We ran DFT-PBEsol on Al₆NbTi (Cmmm, #65) (-0.5% [100] uniaxial strain) and found that its computed bandgap energy is 0.00 eV.

When InLiCs₂I₆ (P4/mmm, #123) (at 2 GPa) is calculated with DFT-PBE, the average volume per atom is 38.8 Å^3/atom.

When ordered Ge₂.₅Si₀.₅N₄ (F4̄3m, #216) (+3% [111] uniaxial strain) is calculated with DFT-PBEsol (remark: doubtful), the directionally averaged hole effective mass (harmonic mean) is 1.009 mₑ.

We ran DFT (LDA) on ZnCo₆GeC₂ (P4/mmm, #123) (+0.8% (001) biaxial strain) (remark: doubtful) and found that its average DOS within approximately ±0.2 eV of the Fermi level is 0.572 states/eV per atom.

When InY₅N₆ (C2/m, #12) is calculated with PET-OMat-S (machine-learned potential), the lowest Γ-point phonon frequency excluding acoustic modes (imaginary reported as negative) is 85.10 cm^-1.

We ran DFT-PBE on bcc elemental tin (at 0.5 GPa) and found that its average DOS within approximately ±0.4 eV of the Fermi level is 0.594 states/eV per atom.

We ran DFT-PBEsol on Cd4Te3Se (P-43m) (on the lattice of Hg4Te3Se) and found that its conduction-band effective mass is 0.05 mₑ.

When Nb₂TaTiN₄ (P4/mmm, #123) is calculated with SCAN, the average DOS within approximately ±0.2 eV of the Fermi level is 0.436 states/eV per atom.

When Zr₂PbBaO₆ (I4mm, #107) (-0.8% (001) biaxial strain) is calculated with DFT-PBEsol, the average volume per atom is 14.4 Å^3/atom.

We ran EAM (force field) on W (Im-3m) and found that its G_VRH is 158.5 GPa, its Young's modulus (Voigt–Reuss–Hill average) is 405.9 GPa, its C11 is 514.8 GPa, its C12 is 204.8 GPa, its C44 is 160.9 GPa and its Poisson's ratio (Voigt–Reuss–Hill average) is 0.280. In experiments on it, the shear modulus is 152 GPa (bcc), the Young's modulus is 400 GPa (bulk), the C11 is 501 GPa (bcc, single crystal, 298 K), the C12 is 205 GPa (cubic, single crystal, 298 K, adiabatic), the C44 is 151.4 GPa (single crystal) and the Poisson's ratio is 0.284 (bcc, 293 K).

We ran DFT-PBEsol on Ir₂Sr₃O₇ (Ccce, #68) and found that its computed bandgap energy is 0.00 eV. Experiment gives Ir2Sr3O7 (Ccce) a band gap of 0.13 eV (tetragonal Ruddlesden-Popper n=2, quoted earlier experiment).

We ran MACE-MPA-0 (machine-learned potential) on Ti2W2CoCu3 (I4mm) and found that its lowest Γ-point phonon frequency excluding acoustic modes (imaginary reported as negative) is 15.59 cm^-1.

We ran DFT (LDA) on a two-dimensional (2D) nanosheet of germanium monophosphide (GeP) and found that its computed minimum direct band gap is 1.776 eV.

When CaBa₂B₂O₆ (C2/m, #12) (-1% (001) biaxial strain) is calculated with DFT-PBEsol, the strain energy E_s is 1.913 meV/atom and the average in-plane stress (tensile positive) is -2.107 GPa.

We ran DFT-r2SCAN on Li₃As₂SbO₆ (C2/m, #12) and found that its directionally averaged hole effective mass (harmonic mean) is 1.423 mₑ.

We ran DFT-PBEsol on η-Fe₅Si₃ (-3.6% (0001) biaxial strain) and found that its average volume per atom is 10.5 Å^3/atom. Experiment gives unstrained Fe5Si3 (P63/mcm) a volume of 11.58 Å³/atom (diffraction).